Simulation summary

tetragonal NbCo₃Ge₂ (niobium cobalt germanide) (P4/mmm); PBEsol; magnetic moment: 0.18 Bohr magnetons per atom
tetragonal Mn-Fe-Sn compound Mn₂FeSn (P4/mmm), on the lattice of Mn2FeGe; PBEsol+SOC; magnetic moment: 1.38 Bohr magnetons per atom [experiment: unstrained Mn2FeSn (alloy, P63/mmc): saturation moment per atom 1.045 μB (5 K, neutron powder diffraction)]